First-principles data

With r²SCAN, we obtain for orthorhombic Ti2NbSi6 (C222) a PDOS(EF) of titanium 3d orbitals per eV per atom of Ti of 0.63, a PDOS(EF) of niobium 4d orbitals per eV per atom of Nb of 0.45 and a PDOS(EF) of silicon 3p orbitals per eV per atom of Si of 0.099. With r²SCAN, we obtain for tetragonal VRh6Al (P4/mmm) an average atomic basin volume of vanadium from Bader analysis of 9.1 Å^3, an average atomic basin volume of rhodium from Bader analysis of 15.6 Å^3 and an average atomic basin volume of aluminum from Bader analysis of 5.5 Å^3. With r²SCAN, we obtain for triclinic C12H10F3N3O (P-1) a r2SCAN Eg w/o SOC of 3.93 eV. With r²SCAN, we obtain for trigonal Fe2Co (P-3m1) a total magnetic moment per atom of 2.44 Bohr magnetons per atom. Calculations on monoclinic SrV2(PO4)2·2H2O (C2/m) with r²SCAN+U yield an effective mass mn* for electrons 20° away from the c axis of 0.49 m0, an effective mass of electrons along the crystallographic b axis of 0.51 m0 and an electron eff. mass (20° off the (100) normal) of 0.55 m0. With r²SCAN+U, we obtain for cubic BaLaCrTiO6 (F-43m) a cell volume per atom of 12.2 Å^3/atom. With r²SCAN, we obtain for orthorhombic ZrTi2 (Cmcm) a density of states at the Fermi energy of 0.88 per eV per atom. Calculations on tetragonal BaMnPF (P4/nmm) with GW (G0W0@r²SCAN) yield a theoretical smallest valence-to-conduction band separation at the same k-point of 1.80 eV, a theoretical fundamental gap including spin–orbit effects of 1.79 eV, a Z_VBM of 0.72 and a Z_CBM of 0.76. Calculations on triclinic FeV(PO4)2(OH)2 (P-1) with HSE yield a theoretical VBM–CBM gap of 2.76 eV. With r²SCAN, we obtain for tetragonal Ca2MgIn5 (I4/mmm) (remark: metallic, and in good metals electrons carry most of the heat) a bulk/shear modulus ratio of 1.40, a vl of 3.89 km/s, a sound velocity vT (shear mode) of 2.35 km/s, a vm of 2.60 km/s, a T_Debye of 263 K and a minimum lattice thermal conductivity of 0.55 W/m-K. Calculations on FeCrIrO6 (P-31c) with r²SCAN+U yield a cell volume per atom of 10.2 Å^3/atom. With HSE, we obtain for spinel CdIn2Se4 a theoretical VBM–CBM gap of 1.14 eV. When CdIn2Se4 (P-42m) is measured, the band gap is 1.55 eV (photocurrent spectral response in a photoelectrochemical cell). Calculations on orthorhombic MgCdTe2 (Amm2) with r²SCAN+rVV10 yield a bulk/shear modulus ratio of 2.35, a vl of 2.77 km/s, a sound velocity vT (shear mode) of 1.44 km/s, a vm of 1.62 km/s, a T_Debye of 149 K and a minimum lattice thermal conductivity of 0.30 W/m-K. Calculations on orthorhombic NbNi3Pd2 (Cmmm) with r²SCAN yield an elastic tensor component C44 of 105 GPa, an elastic tensor component C55 of 122 GPa and an elastic tensor component C66 of 93.2 GPa. Calculations on monoclinic Tl3Ac2BiS6 (C2/m) with r²SCAN+rVV10 yield a hole effective mass mh* at 2° from [001] of 0.54 m0, a hole effective mass at 2 degrees from the direction perpendicular to the bc plane of 0.65 m0 and a b-axis hole effective mass of 0.75 m0. With r²SCAN+U, we obtain for Cs2Cr(SO4)2·6H2O (P21/c) a 5p-projected electron count per Cs site in the occupied bands of 6.0, a normalized first moment of the occupied Cs 5p projected density of states about the VBM of -8.77 eV, a 3d-projected electron count per Cr site in the occupied bands of 4.4, a normalized first moment of the occupied Cr 3d projected density of states about the VBM of -1.79 eV, a 1s-projected electron count per H site in the occupied bands of 0.3 and a normalized first moment of the occupied H 1s projected density of states about the VBM of -9.89 eV. With r²SCAN+rVV10, we obtain for Cr2USe6 (C2/m) a Bader partial charge averaged over Cr sites of 1.21 e, a Bader partial charge averaged over U sites of 1.92 e and a Bader partial charge averaged over Se sites of -0.72 e. Calculations on orthorhombic TaVCo (Amm2) with r²SCAN yield a density of states at the Fermi energy of 0.87 per eV per atom. With r²SCAN, we obtain for rhombohedral Y2ZrFe9 (R-3m) a cell volume per atom of 15.2 Å^3/atom. With r²SCAN+rVV10, we obtain for tetragonal RbMnSe2 (I-4m2) an unscreened free-electron (Drude) plasma energy of 2.33 eV, a minimum unscreened plasma energy over polarizations of 1.30 eV, a lowest plasmon frequency of 1.54 eV, a width of the transparent region above the plasmon frequency of 1.10 eV, a solar energy absorption of an opaque layer of 71 % and a T_vis of a 10 nm film of 94 %. With r²SCAN+rVV10, we obtain for monoclinic C18H16N2S3 (C2/c) an effective mass of electrons along the crystallographic b axis of 3.2 m0, an electron eff. mass (2° off the (100) normal) of 7.8 m0 and an effective mass mn* for electrons 2° away from the c axis of 18 m0. Calculations on tetragonal CsLiS (P4/nmm) with r²SCAN+rVV10 yield an elastic tensor component C11 of 49.3 GPa, an elastic tensor component C12 of 15.3 GPa, an elastic tensor component C13 of 18.9 GPa, an elastic tensor component C33 of 34.1 GPa, an elastic tensor component C44 of 17.3 GPa and an elastic tensor component C66 of 29.0 GPa. Calculations on Gd3WB7 (Cmcm) with r²SCAN yield a tungsten electric field gradient (Vzz) of 21.6 ×10²¹ V/m² and a η of the EFG at W of 0.02. With r²SCAN, we obtain for trigonal BaGa2Ge2 (P-3m1) an optical reflectivity R at 450 nm of 53 %, an optical reflectivity R at 550 nm of 44 %, an optical reflectivity R at 633 nm of 42 % and an optical reflectivity R at 650 nm of 42 %. Calculations on orthorhombic CaMg5Pd2 (Immm) with r²SCAN yield a Mg–Pd nearest-neighbor distance of 2.61 Å and a Ca–Pd nearest-neighbor distance of 3.20 Å. With r²SCAN, we obtain for trigonal CaY2 (P-3m1) a maximum spin moment within an atomic sphere of 0.09 μB. Calculations on La2YC6 (C2/m) with r²SCAN yield a Drude plasma frequency of 5.58 eV, a Fermi velocity vF (rms) of 7.85 ×10⁵ m/s, a ρ·λ of 13.2 ×10⁻¹⁶ Ω m², a lowest free-carrier plasma energy of 5.13 eV, a Drude plasma energy (maximum over directions) of 6.37 eV and a resistivity–mean free path product along the best axis of 10.4 ×10⁻¹⁶ Ω m². With r²SCAN, we obtain for monoclinic Ag2Cr2SnS6 (C2/m) a total magnetic moment per atom of 0.00 Bohr magnetons per atom. Calculations on trigonal V4Ge2CN (P-3m1) with r²SCAN yield a 2p-projected electron count per C site in the occupied bands of 3.3, a normalized first moment of the occupied C 2p projected density of states about EF of -4.65 eV, a 2p-projected electron count per N site in the occupied bands of 4.1 and a normalized first moment of the occupied N 2p projected density of states about EF of -6.41 eV. With r²SCAN+U shifted to the HSE06 gap, we obtain for rhombohedral SmFe3(BO3)4 (R32) a refractive index perpendicular to the c axis at 589 nm of 2.01 and a refractive index along the c axis at 589 nm of 1.92. Calculations on Sr4MnP4 (P42/nmc) with HSE yield a theoretical single-spin-channel band gap of 2.07 eV. With HSE, we obtain for orthorhombic Sr3LaAl3TaO12 (Amm2) a theoretical VBM–CBM gap of 0.00 eV.